Computed values

formula  symmetry  system  method  remark  result  experiment
Ca4ZrPd5  P4/mmm  -  PET-MAD-S 1.6 (machine-learned potential)  -  B0 69 GPa  -
scheelite-type CaMoO4  I41/a  -  HISS  -  theoretical widest band gap in the vicinity of the Fermi level 5.897 eV; theoretical occupied-unoccupied gap 5.897 eV  band gap 4.76 eV (single crystal, optical absorption edge)
monoclinic Zn4Mg7Ca3  C2/m  -  SOGGA  -  density of states within about 0.4 eV of the Fermi energy 0.555 states/eV per atom  -
cubic RhFe4Cr  F-43m  point defect Pd_Rh, 1 of 4 replaced  r2SCAN meta-GGA  -  density of states within about 0.4 eV of the Fermi energy 0.905 states/eV per atom; spin polarization ratio near the Fermi energy 29.39 %; net spin magnetisation per cell 62.05 μ_B; largest atomic spin magnetic moment 3.350 μ_B  -
Fe8N  -  (101)-oriented slab, thickness ≈ 8 Å, Co substituted for the outermost Fe  r2SCAN meta-GGA  -  theoretical VBM–CBM gap 0.00 eV  -
tetragonal Al2BAs3  I-4m2  (100) surface plane, 7.5-Å-thick slab  MACE-MPA-0 (machine-learned potential)  -  E_surf 0.52 J/m2  -
ZrS2  P21/m  (100) surface, 4.8 Å film  r2SCAN meta-GGA  -  ionization potential (IP) 6.22 eV  ZrS2 (P-3m1): ionisation energy 6.9 eV (single crystal, (001) face, photoemission threshold)
Sn5Pt2  -  (10-11)-oriented slab, thickness ≈ 8 Å, Pb substituted for the outermost Sn  SG4  -  density of states within about 0.2 eV of the Fermi energy 0.405 states/eV per atom  -
tetragonal Mn4MoV5  P4/mmm  (101) surface plane, 11.3-Å-thick slab  OFR2  doubtful: it includes the strain energy of another functional's geometry  E_surf 3.51 J/m2  -
orthorhombic Bi2SeO6  Ccce  (110) surface plane, 5.3-Å-thick slab  HISS+SOC  -  electron affinity (EA) 3.10 eV  -
Sr2TaNb4CO8  C2  far pair  r2SCAN meta-GGA  -  density of states within about 0.4 eV of the Fermi energy 0.174 states/eV per atom  -
tetragonal rutile VO2  -  (101) surface plane, 11.9-Å-thick slab  HSE06 hybrid DFT  doubtful: it includes the strain energy of another functional's geometry  E_surf 0.90 J/m2  -
orthorhombic Ni2PtB  Cmcm  -  MS0  doubtful: it includes the strain energy of another functional's geometry  ΔEf -0.18 eV/atom  -
orthorhombic AgYBaS2Se  Cmcm  point defect Sb_Se, 1 of 6 replaced  r2SCAN meta-GGA  -  net spin magnetisation per cell 1 μ_B; largest atomic spin magnetic moment 0.243 μ_B  -
tetragonal Sn2Rh2Sr  P4/nmm  (100) surface plane, 9.0-Å-thick slab  HSE06 hybrid DFT  -  density of states within about 0.2 eV of the Fermi energy 0.456 states/eV per atom  -
tetragonal In2CuAsSe2  I-4m2  point defect Br_Se, 1 of 10 replaced  PET-MAD-S 1.6 (machine-learned potential)  -  ΔE_sub 0.22 eV  -